Simulation summary

| crystal | symmetry | system | functional | remark | result | experimental value |
|---|---|---|---|---|---|---|
| EuGa4 | I4/mmm | - | r2SCAN meta-GGA | - | mean atomic volume 20 Å³/atom | volume 20.94 Å³/atom (diffraction) |
| SrCo4O8 | C2/m | - | r2SCAN+U | - | K0 102 GPa | - |
| Nb4AlC3 MAX phase | - | - | r2SCAN meta-GGA | - | K0 226 GPa | - |
| orthorhombic perovskite HoGaO3 | - | - | r2SCAN meta-GGA | 4f moments left out | net magnetization 0.0 Bohr magnetons per atom | - |
| orthorhombic BaZn2As2 | - | - | r2SCAN+rVV10 | - | calculated smallest direct band-gap energy Eg,dir 0.46 eV | - |
| SnTe | Pnma | - | r2SCAN+rVV10 | - | calculated smallest direct band-gap energy Eg,dir 0.76 eV | SnTe (NaCl type, Fm-3m): band gap 0.18 eV (300 K) |
| β-gallium(III) selenide | - | light: 405, lifetime: 1, gap: G0W0, bands: semilocal | AMSET (on r2SCAN's bands) | - | electron mobility (μe) of the cell's absorber 213.6 cm2/V·s; hole mobility (μh) of the cell's absorber 27.0 cm2/V·s | - |
| Ca2P2Se6 | P2_1/c | - | r2SCAN meta-GGA | - | K0 34 GPa | - |
| ZrNiGa(10-11) surface | P-62m | no spin | r2SCAN meta-GGA | - | surface energy γ 2.0 J/m2 | - |
| Fe3Au(001) surface | P4/mmm | - | r2SCAN meta-GGA | - | surface energy γ 1.6 J/m2 | - |
| ZrTiC | Pmmn | double counting: fixed, bands: r2scan, kelvin: 600 | r2SCAN+DMFT at 600 K with a fixed double counting, paramagnetic | - | charge gap of the paramagnetic DMFT solution 0.0 eV; DMFT mass renormalization 1.11; DMFT Sommerfeld coefficient per mole of formula units 1.9 mJ/(mol K²); largest dynamically screened local magnetic moment along a single axis in the paramagnetic phase (DMFT) 0.09 Bohr magnetons; maximum DMFT instantaneous local moment √⟨m_z²⟩ 1.55 Bohr magnetons | - |
| V4SiSe4S4 | F-43m | - | r2SCAN meta-GGA | - | energy of the lowest non-altermagnetic order relative to the lowest altermagnetic order -7.4 meV per magnetic atom | - |